DFT results

crystal	space group	case	theory	remark	result	experiment
FeGe2	I4/mcm	Sb substituting for Fe, 1 in 8	PBEsol+DMFT	-	largest long-lived d-shell local moment in the paramagnetic state 1.555 μB; maximum instantaneous local moment of a d shell 2.168 μB	-
Sn6Ti3S6P2Se10	Cm, no. 8	widely separated impurity pair	PET-MAD-S 1.6 (machine-learned potential)	doubtful: it includes the strain energy of another functional's geometry	pair binding energy (negative = bound) -0.444 eV	-
indium monosulfide	Pnnm, no. 58	substitutional rhodium on the indium site (Rh(In)), sublattice concentration 1/16	DFT (r2SCAN)	-	energy of substitution 1.5 eV	-
PdTa2S6	C2/m, no. 12	-	r2SCAN+D3(BJ)	-	cell length a 11.83 angstrom; lattice constant b 3.277 angstrom; cell length c 9.966 angstrom; mass density 6.292 g/cm³; mean distance to the closest neighbouring atom 2.399 angstrom; interaxial angle β in the conventional cell 115.5 °	a = 11.787, b = 3.272, c = 9.971 Å (diffraction, on the paper's own axes)
AlAg2	Fmmm, no. 69	-	DFT (PBEsol)	doubtful	cell length c 9.058 angstrom	-
Sc5GeS5	C2/m, no. 12	substitutional chlorine on the sulfur site (Cl(S)) (site 2 of 3), sublattice concentration 1/20	DFT (r2SCAN)	-	energy of substitution 0.6 eV	-
(101) CoNb2 surface	I4/mcm, no. 140	7.7 Å slab	hybrid DFT (HSE06)	-	work function 4.0 eV	-
Nb2AlSb3	P-4m2	-	r2SCAN+SOC	-	N(E) within ~0.4 eV of E_F 0.248 states/eV per atom	-